{"compound": "tetragonal lead(II) titanate", "system": "(001)-plane biaxial strain: +2%, cell clamped out of plane", "method": "r2SCAN", "lowest optical phonon at the zone centre (negative if imaginary) [cm⁻¹]": 93.55, "mean electronic relative permittivity": 5.775, "long-wavelength refractive index (mean over directions)": 2.403, "birefringence (extraordinary less ordinary index)": -0.067, "observed": "unstrained PbTiO3 (P4mm): electronic permittivity 7 (300 K), refractive index 2.668 (ceramic, at 633 nm, 300 K, ellipsometry)"}
{"compound": "hexagonal barium metatitanate", "method": "PET-OMat-S (machine-learned potential)", "lowest optical phonon at the zone centre (negative if imaginary) [cm⁻¹]": -175.8}
{"compound": "Zr2Pd3AlCl2", "space_group": "I-4m2", "method": "PBE+D3(BJ)", "lattice constant a [Å]": 3.486, "lattice constant c [Å]": 26.22, "density [g/cm³]": 6.249, "mean distance to the nearest neighbour [Å]": 2.587, "shortest distance from Pd to its first shell of neighbours [Å]": 2.465, "longest distance from Pd to its first shell of neighbours [Å]": 2.749}
{"compound": "LaAlGe", "space_group": "I41md", "method": "PBE", "formation energy [eV per atom]": -0.72}
{"compound": "Ag2YInS4", "space_group": "I-4", "method": "SevenNet-l3i5 (machine-learned potential)", "elastic constant C44 [GPa]": 15.02, "Poisson's ratio (Hill average)": 0.398, "longitudinal speed of sound in a polycrystal [km/s]": 3.814, "transverse speed of sound in a polycrystal [km/s]": 1.568, "elastic Debye temperature [K]": 177.2}
{"compound": "Li2MgPbGe2", "space_group": "R3m", "method": "PET-OMat-S (machine-learned potential)", "volume [Å³ per atom]": 22.4}
{"compound": "RuCo2TiSi4", "space_group": "R-3m", "method": "BLYP", "density of states within about 0.2 eV of the Fermi level [states/eV per atom]": 0.461}
{"compound": "ordered AlP0.75As0.25", "space_group": "Pm", "method": "GW (G0W0@PBEsol)", "theoretical band gap [eV]": 2.46}
{"compound": "cubic zinc monoselenide", "system": "(001)-plane biaxial strain: +3.6%, cell clamped out of plane", "method": "rev-vdW-DF2", "theoretical smallest direct gap [eV]": 0.821, "observed": "unstrained ZnSe (cubic, F-43m): band gap 2.8 eV"}
{"compound": "SrZn2P2", "space_group": "P-3m1", "system": "+3% shear strain between [11-20] and [0001]", "method": "PET-MAD-S 1.6 (machine-learned potential)", "remark": "without LO-TO splitting", "highest zone-center phonon [cm⁻¹]": 299, "observed": "SrZn2P2 (P-3m1): highest zone-centre phonon 313 cm⁻¹ (film, Raman)"}
{"compound": "scandium orthoaluminate (ScAlO3)", "space_group": "C2/m", "system": "lattice fixed to that of ScGaO3", "method": "PBE", "remark": "doubtful", "hole mass (harmonic mean over directions) [m_e]": 2.408}
{"compound": "OsSb2", "space_group": "Pnnm", "system": "+1% uniaxial strain along [100]", "method": "PBEsol", "remark": "without LO-TO splitting", "highest zone-center phonon [cm⁻¹]": 233}